DFT results

Task: estimate the r2SCAN+U result for Fe15O16 (P1).
Answer: elastic stiffness constant C24 -4.5 GPa, elastic stiffness constant C25 4.2 GPa, elastic stiffness constant C26 -7.4 GPa, elastic stiffness constant C34 -6.7 GPa, elastic stiffness constant C35 -3.7 GPa and elastic stiffness constant C36 4.6 GPa

Task: estimate the r2SCAN+rVV10 result for GeSbSe (Pnna).
Answer: first-order pressure coefficient of the electronic gap -123 meV/GPa, calculated hydrostatic deformation potential of the gap (dE_g/dlnV) 2.46 eV, calculated hydrostatic deformation potential of the lowest direct gap (dE/d ln V) 2.65 eV and bulk modulus under hydrostatic loading 20.1 GPa

Q: What does r2SCAN+rVV10 give for MgK3Rb3Cl8 (R-3m)?
A: The EFG tensor eigenvalue V_zz for Rb is -4.10 ×10²¹ V/m², the (V_xx − V_yy)/V_zz at the Rb site is 0.99, the abs(C_Q) for Rb is 13.2 MHz, the highest Rb NQR frequency is 7.63 MHz, the EFG tensor eigenvalue V_zz for K is 1.66 ×10²¹ V/m² and the (V_xx − V_yy)/V_zz at the K site is 0.50.

Task: estimate the DFT-r2SCAN result for Mg4Rh2In3 (C2/m).
Answer: wavelength at the reflectance minimum 470 nm and minimum reflectance of the dip 45 %

Task: estimate the r2SCAN+U result for MnCu3O6 (P21/c).
Answer: E_f -0.89 eV atom⁻¹

Q: What does r2SCAN+U give for gadolinium chromate(V) (I4122)?
A: The T_C is 43 K, the mean-field critical temperature is 59 K, the Curie–Weiss θ is 3.4 K, the magnon bandwidth W is 62 meV, the magnon stiffness constant D is 16 meV Å² and the exchange stiffness is 0.61 pJ/m.
Experimentally, GdCrO4 (I41/amd) has a Curie temperature of 21.3 K (for Cr, of the Cr moments, by magnetisation and heat capacity) and a Curie-Weiss temperature of 21.2 K (fitted between 30 K and room temperature, from the magnetic susceptibility, on a powder).

Q: What does DFT-r2SCAN give for Au4AgCa3 (P4/mmm)?
A: The density of electronic states at ε_F is 0.38 per eV per atom.

Q: What does r2SCAN+U give for V2(SO4)3 (C2/c)?
A: The electron DOS mass m_de is 3.4 m_e, the CB effective density of states at 300 K is 1.6e+20 cm^-3, the energy difference from the first conduction band to the next with the same spin is 0.01 eV, the energy separation to the opposite-spin conduction band minimum is 1.31 eV, the hole effective mass m_h* is 10 m_e and the m_dh* is 4.1 m_e.

Task: estimate the DFT-r2SCAN result for RbSrCoH6 (F-43m).
Answer: highest H NQR frequency 0.051 MHz

Task: estimate the r2SCAN+U result for RhFeF6 (R-3).
Answer: B/G ratio 1.15, compressional wave velocity 4.47 km/s, v_t 2.83 km/s, Debye-averaged speed of sound 3.11 km/s, θ_D 404 K and theoretical minimum κ_L 1.1 W/(m·K)

Task: estimate the r2SCAN+rVV10 shifted to the HSE06 gap result for C4H14CdCl4N2 (P21/c).
Answer: index of refraction at 589 nm for light polarized 6° from the c-axis 1.72, refractive index at 589 nm nearly parallel to a* 1.73 and refractive index for 589 nm light polarised parallel to the b-axis 1.75

Q: What does DFT-r2SCAN give for PdNb4Ta4 (I4/mmm)?
A: The bulk elastic modulus is 196 GPa.